- alpha-AlAgO2 (11-20), slab thickness = 5.8 Å: PBEsol ⟨dNN⟩ 1.869 Å, slab thickness between the outermost nuclei 4.478 Å, closest atom–atom distance 1.769 Å
- GaBP2 in R3m, No. 160, Cd substitutional on Ga, doped with 25% cadmium: r2SCAN calculated HOMO-LUMO gap 0.000 eV
- BiSbBr6 in C2: PBE+D3(BJ) ρ 4.841 g cm⁻³, ⟨dNN⟩ 2.835 Å, cell parameter a 7.067 Å, lattice constant b 12.24 Å, unit cell dimension c 6.831 Å, conventional-cell β 109.9 degrees
- Ga2Nb3 in P4/mbm, No. 127, Hf substitutional on Nb (4-fold site), on 1 of 18 sublattice sites: r2SCAN electronic DOS in a window of about ±0.4 eV centered on the Fermi energy 0.421 states/eV per atom
- beta-Sn3N4 (0001), slab thickness = 3.4 Å: PBE ionization potential 6.3 eV [observed: Sn3N4 (Fd-3m): ionisation energy = 5.9 eV (film)]
- SnO2 (0001) in P3221, No. 154, slab thickness = 10.4 Å: PBE+D3 surface energy per unit area 0.8 J/m^2
- GaAlO3 in R3c: RPBE+D3 volume 9 Å3/atom
- InAlN2 in P3m1, neutral In vacancy, 36-atom cell: WC total spin magnetic moment of the cell 3 Bohr magnetons, highest spin magnetic moment among all atomic sites 0.590 Bohr magnetons
- Fe3N in P6322, S substituting for N, 1 in 6: r2SCAN electronic DOS in a window of about ±0.4 eV centered on the Fermi energy 0.542 states/eV per atom, spin polarization around the Fermi energy -31.67 %, total spin magnetic moment of the cell 48.35 Bohr magnetons, highest spin magnetic moment among all atomic sites 2.957 Bohr magnetons
- YTe in P63/mmc, (11-20) surface, 10.6 Å film: PBE work function φ 3.0 eV
- Na2CdSnSe4 in C2/m, (010) surface, 6.0 Å film: PBE0@PBE calculated band gap 2.3 eV
- WTaS4 in Cm, No. 8, two-dimensional crystal, 3-layer slab: rVV10 work function φ 6.0 eV